Simulation summary

| Crystal | Space group | System | Method | Remark | Result | expt. |
|---|---|---|---|---|---|---|
| tetragonal Nb8CN4 | P4/mmm | - | DFT (PBEsol) | - | elastic constant C33 518.7 GPa; elastic constant C44 107.2 GPa; Poisson's ratio (Hill average) 0.295 | - |
| NbRu3 | - | (0001)-oriented film, about 9 Å thick, with Co for the outermost Ru | HSE06 hybrid DFT | - | calculated band gap 0.0 eV | - |
| hexagonal NaAgF2 | P63/mmc | neutral Na_{Ag} center, 32-atom cell | TM | - | calculated widest gap near the Fermi level 1.453 eV; calculated gap between filled and empty levels 1.453 eV | - |
| tetragonal Zn2SnSiAs4 | I-42m | (100)-oriented surface, 14.2 Å film | r2SCAN meta-GGA | - | electron affinity 4.8 eV | - |
| trigonal La2Pt6Zn | P-3m1 | - | r²SCAN+rVV10 | doubtful: it includes the strain energy of another functional's geometry | formation energy -1.0 eV/atom | - |
| monoclinic Mn2V3O8 | C2/m | - | DFT (PBEsol) | doubtful: the average over energy may be far from the value at the Fermi level itself, and can even change the other way | density of states within about 0.4 eV of the Fermi level 0.532 states/eV per atom | - |
| tetragonal HfNi7As2 | I4/mmm | neutral V_{Hf} center, 50-atom cell | MVS | - | density of states within about 0.4 eV of the Fermi level 0.540 states/eV per atom | - |
| A15 trivanadium silicide | Pm-3n | - | OFR2 | - | density of states within about 0.4 eV of the Fermi level 1.232 states/eV per atom | - |
| 4Hb-tantalum(IV) selenide | P63/mmc | - | rVV10 | - | density of states within about 0.4 eV of the Fermi level 0.577 states/eV per atom | - |
| K2NiF4-type C2S | I4/mmm | (001)-oriented surface, 5.8 Å film | HISS | doubtful: it includes the strain energy of another functional's geometry | surface energy 0.9 J/m2 | - |
| Bi2Sb2Se3Te3 | - | neutral Bi_{Te} center (3-fold site) in a sheet, 20-atom cell | HISS | doubtful | electron affinity 5.0 eV | - |
| tetragonal Hf2Zr2NbN5 | I4mm | - | DFT (PBEsol) | - | formation energy -1.8 eV/atom | - |
| tetragonal Zr2Co2Sn | P4/mbm | (100)-oriented surface, 10.6 Å film | SOGGA | doubtful: it includes the strain energy of another functional's geometry | surface energy 2.0 J/m2 | - |
| monoclinic Ag2NiCr2Se6 | C2/m | neutral Ni_{Cr} center, 33-atom cell | r2SCAN meta-GGA | - | mean outward shift of the defect site's first shell of neighbours -0.072 Å; largest shift of a host atom 0.149 Å | - |
| tetragonal AgZnGa | I4mm | (100)-oriented surface, 12.1 Å film | HISS | doubtful: it includes the strain energy of another functional's geometry | surface energy 0.8 J/m2 | - |
| trigonal In2Ga2PSb3 | P3m1 | neutral V_{Ga} center (next to 1 P and 3 Sb), 32-atom cell, from the pure elements | r²SCAN+rVV10 | doubtful | formation energy 2.6 eV | - |
| cubic Au7Bi | Fm-3m | neutral H_{i} center, 32-atom cell, Au-rich | HSE06 hybrid DFT | doubtful: it includes the strain energy of another functional's geometry | formation energy 0.8 eV | - |
| V3RuRh4 | Amm2 | neutral V vacancy (site 1 of 3), 32-atom cell | r2SCAN meta-GGA | - | mean outward shift of the defect site's first shell of neighbours -0.023 Å; largest shift of a host atom 0.085 Å | - |
| monoclinic Ti5CrN6 | C2/m | - | HSE06 hybrid DFT | not the ground state | net magnetic moment 0.2 μB/atom | - |
| monoclinic Pd5Ag | C2/m | - | DFT (PBEsol) | - | bulk modulus 188 GPa | - |
| cubic nickel diantimonide (NiSb2) | Pa-3 | (001)-oriented surface, 12.4 Å film | HSE12s | - | work function 4.0 eV | - |
| MgHgSn2P4 | I-4 | - | optB88-vdW | - | calculated widest gap near the Fermi level 0.501 eV; calculated gap between filled and empty levels 0.501 eV | - |
| tetragonal Hf3ZrRh2 | P4/mmm | (110)-oriented surface, 6.9 Å film | r2SCAN meta-GGA | - | density of states within about 0.2 eV of the Fermi level 0.795 states/eV per atom | - |
| tetragonal Ba2Ca2PBiO | I4mm | Rb_{Ba} center (6-fold site), 1 in 10 | optB88-vdW | doubtful: it includes the strain energy of another functional's geometry | substitution energy 1.5 eV | - |
| tetragonal Ba2Zn | I4/mcm | (101)-oriented surface, 11.0 Å film | optPBE-vdW | doubtful: it includes the strain energy of another functional's geometry | surface energy 0.4 J/m2 | - |
| Sc3GaAl4N8 | Cm | Ti substituting for Sc (site 1 of 3), 1 in 6 | DFT (PBEsol) | - | net spin moment of the cell 0.972 μB; largest spin moment on one atom 0.438 μB | - |
| orthorhombic TiCo | Cmcm | - | r2SCAN meta-GGA | - | formation energy -0.3 eV/atom | TiCo (Pm-3m): formation enthalpy -82.6 kJ/mol (298 K, direct synthesis calorimetry) |
| trigonal BaMgIn3Ga | P3m1 | - | DFT-LDA | doubtful: it includes the strain energy of another functional's geometry | energy of mixing from BaMgGa4 and BaMgIn4 in the P6/mmm structure 20.73 meV/atom | - |
| rhombohedral CaCu2Al | R3m | (11-20)-oriented surface, 10.4 Å film | MS-PBEl | - | density of states within about 0.2 eV of the Fermi level 0.524 states/eV per atom | - |
| tetragonal K3ZnF6 | I4/m | neutral F_{i} center, 30-atom cell | r2SCAN meta-GGA | - | density of states within about 0.4 eV of the Fermi level 0.487 states/eV per atom | - |
| rhombohedral Cr3GaN | R-3m | - | r2SCAN meta-GGA | - | density of states within about 0.4 eV of the Fermi level 0.910 states/eV per atom | - |
| KTlCdSiS4 | I222 | - | DFT (PBEsol) | - | hole mass (harmonic mean over directions) 1.394 m_e | - |